Pd3InSn (C2/m), (100) surface, 19.4 Å film by r2SCAN+rVV10 => theoretical energy band gap 0.0 eV
FrAg₂CuTeS (Cm, #8) by r2SCAN => theoretical energy band gap 1.8 eV
BeHg₂PbS₄ (P4̄2m, #111) by LDA (remark: doubtful: the gap is so narrow that the bands may be crossed or inverted) => theoretical energy band gap 0.1 eV
Li₃AcP₂ (P3̄m1, #164) by HSE06 => theoretical energy band gap 1.2 eV
Ti₂NbPd (P4/mmm, #123), (110) face, thickness t = 11.2 Å by HSE06 => theoretical energy band gap 0.0 eV
HgZn₂S₂Te (Imm2, #44), (100) face, thickness t = 8.0 Å by r2SCAN+SOC => theoretical energy band gap 1.8 eV
La4Ag3Cu (P4/mmm) by HSE03 => theoretical energy band gap 0.0 eV
InSbSe3 (Pnma), (100) surface, 10.1 Å film by HISS => theoretical energy band gap 1.5 eV; vs experiment: bulk InSbSe3 (Pnma): band gap 0.92 eV (optical measurement)
Sc8Te (P-62m) by HSE06 => theoretical energy band gap 0.0 eV
CaMg₆Y₂ (P6/mmm, #191) by r2SCAN-L => theoretical energy band gap 0.0 eV
VSn2 (P6422), (0001) surface, 9.7 Å film by HSE06 => theoretical energy band gap 0.0 eV
AlB2-type MgB₂ (P6/mmm, #191), (101̄1) face, thickness t = 8.5 Å by HSEsol => theoretical energy band gap 0.0 eV; vs experiment: bulk MgB2 (P6/mmm): band gap 0 eV (a metal, no gap)